Y$_2$Sc$_2$GaN$_5$ in No. 139 was studied in mBJ, where its theoretical band gap equals 1.22 eV.
CaCoO2 in P4/mmm was studied in hybrid DFT (HSE06), where its largest spin moment on one atom equals 2.422 μB.
HYO$_2$ in No. 31 was studied in AM05, where its theoretical band gap equals 4.86 eV.
An atomically thin sheet of Sn$_3$S$_4$Se$_2$ (at the lattice parameters of Mo$_3$S$_4$Se$_2$) was studied in DFT-PBEsol, where its density of states within about 0.2 eV of the Fermi level equals 0.275 states/eV per atom.
Within DFT (LDA), a sheet of Bi2Te2Se (-0.8% biaxial strain in its plane) is found to have a mean electron effective mass of 0.09 electron masses.
In3ScN4 in P3m1 was studied in LAK, where its hole mass (harmonic mean over directions) equals 0.424 m_e.
Within WC, zinc blende Si$_{0.5}$Ge$_{0.5}$ in No. 216 (+1.5% equibiaxial strain in (001)) (remark: doubtful: the gap is so narrow that the bands may be inverted) is found to have a hole mass (harmonic mean over directions) of 0.104 m_e.
InGa3O6 in Cm (+2.4% uniaxial strain along [001], other dimensions held) was studied in DFT-PBE, where its energy relative to the unstrained cell equals 5.234 meV/atom and its uniaxial stress, positive in tension equals 6.164 GPa.
ordered W$_{0.5}$Mo$_{0.5}$N in No. 187 (-1% equibiaxial strain in (0001)) was studied in BLYP, where its density of states within about 0.2 eV of the Fermi level equals 0.611 states/eV per atom, its mean Fermi velocity equals 5.707 10⁵ m/s, its energy relative to the unstrained cell equals 4.069 meV/atom and its mean in-plane stress, positive in tension equals -5.853 GPa.
GeSiO4 in C2/c was studied in DFT-PBEsol, where its lattice constant a equals 4.888 Å, its lattice constant b equals 15.27 Å, its lattice constant c equals 5.372 Å, its density equals 3.004 g/cm³, its mean distance to the nearest neighbour equals 1.654 Å and its β of the conventional cell equals 114.7 °.
Within DFT (LDA), PtWSe4 in P2/m (at 1 GPa) is found to have a theoretical band gap of 0.00 eV.
Within r2SCAN+D4, CaBr$_2$ in No. 58 (at the lattice parameters of CaCl$_2$) (remark: without LO-TO splitting) is found to have a highest zone-center phonon frequency of 255 cm⁻¹.
Within PET-OMat-S (machine-learned potential), Hf2ZrTi2N5 in R3m (+0.75% biaxial strain in the (0001) plane) is found to have an energy relative to the unstrained cell of 1.630 meV/atom and a mean in-plane stress, positive in tension of 3.158 GPa.
Within CHGNet 0.3.0 (machine-learned potential), Ti$_3$C$_2$Si MAX phase (+1.5% equibiaxial strain in (0001)) is found to have a volume of 12.2 Å³ per atom. In the lab, unstrained Ti3C2Si (P63/mmc) shows a volume of 11.89 Å³/atom (diffraction).
Within PBE+D4, t-Te (+1% equibiaxial strain in (0001)) is found to have a lowest optical phonon at the zone centre (negative if imaginary) of 81.79 cm⁻¹.
CuZn2ScSe4 in I-42m was studied in PET-OMat-S (machine-learned potential), where its volume equals 24.2 Å³ per atom.
Within DFT-PBE, CoRuNi2Si4 in Pm is found to have a volume of 12.5 Å³ per atom.
AuAgZn6 in R-3m (at 5 GPa) was studied in DFT-PBE, where its density of states within about 0.2 eV of the Fermi level equals 0.198 states/eV per atom.
monoclinic ZrO$_2$ (uniaxial strain ∥ [010]: +0.75%) was studied in DFT-PBEsol, where its energy relative to the unstrained cell equals 0.499 meV/atom and its uniaxial stress, positive in tension equals 1.857 GPa.
ZnO in No. 186 was studied in DFT-PBE, where its lowest optical phonon at the zone centre (negative if imaginary) equals 68.89 cm⁻¹.
Within r2SCAN+D3(BJ), LiNbNCl in P-6m2 (+2.4% biaxial strain in the (0001) plane, other dimensions held) is found to have a density of states within about 0.2 eV of the Fermi level of 0.512 states/eV per atom, an energy relative to the unstrained cell of 16.65 meV/atom and a mean in-plane stress, positive in tension of 8.205 GPa.
Within CHGNet 0.3.0 (machine-learned potential), Fe2O3 in R-3c (+0.5% uniaxial strain along [1-100]) is found to have a volume of 10.7 Å³ per atom. In experiments on unstrained Fe2O3 (R-3c), the volume is 10.06 Å³/atom (diffraction).
MgCo$_6$Sn$_6$ in No. 191 was studied in PET-OMat-S (machine-learned potential) (remark: without LO-TO splitting), where its highest zone-center phonon frequency equals 269 cm⁻¹.
Within DFT-PBEsol, MnCoSn$_2$O$_6$ in No. 146 (-3.6% equibiaxial strain in (0001)) is found to have a lattice constant a of 5.094 Å, a lattice constant c of 14.81 Å, a density of 6.693 g/cm³, a mean distance to the nearest neighbour of 2.015 Å, a shortest distance from O to its first shell of neighbours of 1.993 Å and a longest distance from O to its first shell of neighbours of 2.218 Å.
ScHO$_2$ in No. 194 was studied in rev-vdW-DF2, where its formation energy equals -2.72 eV per atom. As measured, ScHO2 (orthorhombic) has a formation enthalpy of -1093.3 kJ/mol (298 K).
Co$_3$PdFe$_3$ in No. 146 was studied in DFT (r2SCAN), where its density of states within about 0.2 eV of the Fermi level equals 0.655 states/eV per atom, its spin polarisation near the Fermi level equals -63.85 % and its largest spin moment on one atom equals 2.893 μB.
Within DFT-PBE, TmVNi$_3$B in No. 191 is found to have a formation energy of -0.38 eV per atom.
dhcp Al ([1-100]–[11-20] shear strain: +2.25%) was studied in DFT (r2SCAN), where its density of states within about 0.2 eV of the Fermi level equals 0.366 states/eV per atom, its mean Fermi velocity equals 13.55 10⁵ m/s, its energy relative to the unstrained cell equals 1.474 meV/atom and its shear stress equals 0.952 GPa.
AuSbAsBr in R3m was studied in PET-MAD-S 1.6 (machine-learned potential), where its volume equals 26.7 Å³ per atom.
Within DFT-PBEsol, ordered Sn$_{0.3}$Si$_{0.7}$ in No. 160 is found to have a density of states within about 0.2 eV of the Fermi level of 0.064 states/eV per atom.
Within DFT (LDA), SnSi$_2$O$_6$ in No. 5 (uniaxial strain ∥ [100]: +2%) is found to have an energy relative to the unstrained cell of 0.523 meV/atom and a uniaxial stress, positive in tension of 0.709 GPa.
Within Tersoff (force field), hexagonal-diamond Ge in No. 194 (1.5 GPa) is found to have a volume of 22.2 Å³ per atom. Experiment gives Ge (Fd-3m) at ambient pressure a volume of 22.63 Å³/atom (diffraction).